Simulation summary

Within GGA-PBEsol, NbTaCN (P3m1, No. 156) (-2.4% isotropic strain within the (101̄0) plane) is found to have a c of 5.717 Å, a crystallographic density D_x of 9.454 g cm⁻³, an average nearest-neighbor distance of 2.015 Å, a shortest bond length from N to its first coordination sphere of 2.022 Å, a distance from N to its farthest first-shell neighbor of 2.071 Å and an out-of-plane strain normal to (101̄0) of 3.924 %.
AlNi₄Y (P6̄m2, No. 187) (-1% isotropic strain within the (101̄0) plane) was studied in GGA-PBE, where its c equals 3.826 Å, its crystallographic density D_x equals 6.861 g cm⁻³, its average nearest-neighbor distance equals 2.483 Å, its shortest bond length from Al to its first coordination sphere equals 2.412 Å, its distance from Al to its farthest first-shell neighbor equals 2.432 Å and its out-of-plane strain normal to (101̄0) equals 0.894 %.
Cu2GaN2I (I-4m2) was studied in GGA-PBE (remark: doubtful), where its c equals 11.14 Å.
AlAgMn₂ (P4/mmm, No. 123) (alternating spin-up and spin-down (001) planes) was studied in LDA (remark: doubtful), where its c equals 7.148 Å.
Within GGA-PBE, Al₃PAs₂ (I4̄m2, No. 119) (uniaxially strained by -1.5% along [100]) is found to have a c of 17.06 Å, a crystallographic density D_x of 3.233 g cm⁻³, an average nearest-neighbor distance of 2.429 Å, a shortest bond length from As to its first coordination sphere of 2.456 Å, a distance from As to its farthest first-shell neighbor of 2.466 Å and a ⟨ε_⊥⟩ of 0.364 %.
Within GGA-PBEsol, TaGaBa₂O₆ (P4/mmm, No. 123) (+1.2% isotropic strain within the (100) plane) is found to have a c of 8.250 Å, a crystallographic density D_x of 7.747 g cm⁻³, an average nearest-neighbor distance of 2.138 Å, a shortest bond length from Ga to its first coordination sphere of 1.990 Å and an out-of-plane strain normal to (100) of -0.710 %.
Sn₅S₂Se₈ (P3̄m1, No. 164) was studied in PBE+D3(BJ) (remark: doubtful), where its c equals 29.79 Å.
Within GGA-PBEsol, Fe2Co6NiSi3 (I4/mmm) (+2% uniaxial strain along [100]) is found to have a c of 16.16 Å, a crystallographic density D_x of 7.934 g cm⁻³, an average nearest-neighbor distance of 2.374 Å, a shortest bond length from Co to its first coordination sphere of 2.355 Å, a distance from Co to its farthest first-shell neighbor of 2.806 Å and a ⟨ε_⊥⟩ of -0.659 %.
Within GGA-PBE, Ge₉Si₇ (P3m1, No. 156) (+1% isotropic strain within the (101̄0) plane) is found to have a c of 26.27 Å, a crystallographic density D_x of 3.924 g cm⁻³, an average nearest-neighbor distance of 2.422 Å, a shortest bond length from Si to its first coordination sphere of 2.373 Å, a distance from Si to its farthest first-shell neighbor of 2.465 Å and an out-of-plane strain normal to (101̄0) of -0.406 %.
Within GGA-PBEsol, SiGe (P63/mmc) (+1.2% uniaxial strain along [11-20]) is found to have a c of 12.81 Å, a crystallographic density D_x of 3.879 g cm⁻³, an average nearest-neighbor distance of 2.374 Å, a shortest bond length from Ge to its first coordination sphere of 2.404 Å, a distance from Ge to its farthest first-shell neighbor of 2.477 Å and a ⟨ε_⊥⟩ of -0.242 %.
B11 CuTi (+1% isotropic strain within the (100) plane) was studied in GGA-PBEsol, where its c equals 5.901 Å, its crystallographic density D_x equals 6.618 g cm⁻³, its average nearest-neighbor distance equals 2.574 Å, its shortest bond length from Ti to its first coordination sphere equals 2.616 Å, its distance from Ti to its farthest first-shell neighbor equals 3.158 Å and its out-of-plane strain normal to (100) equals -1.226 %. In the lab, unstrained CuTi (γ, tetragonal, P4/nmm) shows a = 3.108, c = 5.887 Å. In the lab, unstrained CuTi (amorphous) shows a density of 6.25 g/cm³.
Within GGA-PBEsol, SnSi₄Ge₅ (R3m, No. 160) (-0.5% isotropic strain within the (101̄0) plane) is found to have a c of 48.85 Å, a crystallographic density D_x of 4.403 g cm⁻³, an average nearest-neighbor distance of 2.407 Å, a shortest bond length from Sn to its first coordination sphere of 2.537 Å, a distance from Sn to its farthest first-shell neighbor of 2.624 Å and an out-of-plane strain normal to (101̄0) of 0.314 %.
Within r²SCAN, Zr3Al3C5 (P63/mmc) (-3% biaxial strain in the (10-10) plane) is found to have a c of 26.80 Å, a crystallographic density D_x of 5.375 g cm⁻³, an average nearest-neighbor distance of 2.104 Å, a shortest bond length from Al to its first coordination sphere of 1.917 Å, a distance from Al to its farthest first-shell neighbor of 2.052 Å and an out-of-plane strain normal to (101̄0) of 1.526 %. As measured, unstrained Zr3Al3C5 (P63/mmc) has a = 3.347, c = 27.642 Å (powder, X-ray diffraction) and a density of 5.02 g/cm³ (ceramic).
Within GGA-PBE, Ga₃Al₅N₈ (P4̄, No. 81) (-3.6% isotropic strain within the (100) plane) is found to have a c of 8.592 Å, a crystallographic density D_x of 4.450 g cm⁻³, an average nearest-neighbor distance of 1.893 Å, a shortest bond length from Al to its first coordination sphere of 1.878 Å, a distance from Al to its farthest first-shell neighbor of 1.890 Å and an out-of-plane strain normal to (100) of 3.525 %.
Within GGA-PBEsol, ScGdTe₂ (R3̄m, No. 166) (uniaxially strained by -0.8% along [11̄00]) is found to have a c of 20.78 Å, a crystallographic density D_x of 7.120 g cm⁻³, an average nearest-neighbor distance of 2.950 Å, a shortest bond length from Gd to its first coordination sphere of 3.061 Å, a distance from Gd to its farthest first-shell neighbor of 3.064 Å and a ⟨ε_⊥⟩ of 0.308 %.
Al₂Ga (I4/mmm, No. 139) (uniaxially strained by +1.6% along [100]) was studied in GGA-PBEsol (remark: doubtful: the k-mesh, or the interpolation on it, may be too coarse), where its c equals 11.64 Å, its crystallographic density D_x equals 4.082 g cm⁻³, its average nearest-neighbor distance equals 2.836 Å, its shortest bond length from Ga to its first coordination sphere equals 2.852 Å, its distance from Ga to its farthest first-shell neighbor equals 2.972 Å and its ⟨ε_⊥⟩ equals -0.346 %.